formula & symmetry & system & theory & remark & maximum zone-center phonon frequency (no LO-TO splitting) [cm-1] & measured \\
\hline
Cu4SSeTe2 & P3m1 & - & DFT-PBEsol & without LO-TO splitting & 284 & - \\
FeTaF6 & Fm-3m & uniaxially strained by -2% along [001] & CHGNet 0.3.0 (machine-learned potential) & without LO-TO splitting & 478 & - \\
TaNb2Mo3 & Amm2 & - & DFT-PBEsol & without LO-TO splitting & 253 & - \\
CaIrB & P-6m2 & - & PET-OMat-S (machine-learned potential) & without LO-TO splitting & 641 & - \\
InAl4As4Sb & Imm2 & - & DFT-r2SCAN & without LO-TO splitting & 373 & - \\
smithsonite (ZnCO3) & R-3c & -3% biaxial strain in the (11-20) plane & DFT-PBEsol & without LO-TO splitting & 1425 & unstrained ZnCO3 (R-3c): highest zone-centre phonon 1408 cm⁻¹ (powder, Raman) \\
B4N2AsP & Pm & under 4.5 GPa & DFT-r2SCAN & without LO-TO splitting & 1025 & - \\
Ga2Al2PAs3 & Fmm2 & -1.5% equibiaxial strain in (001) & DFT-PBEsol & without LO-TO splitting & 418 & - \\